First-principles data

| Crystal | Space group | System | Functional | Remark | Highest zone-center phonon frequency [cm⁻¹] | experiment |
|---|---|---|---|---|---|---|
| MgSiO<sub>3</sub> | C2/m | under biaxial strain of +1.5% in the (100) plane | MACE-MPA-0 (machine-learned potential) | without LO-TO splitting | 981 | unstrained MgSiO3 (R-3): highest zone-centre phonon = 802 cm⁻¹ (powder, 293 K, Raman spectroscopy) |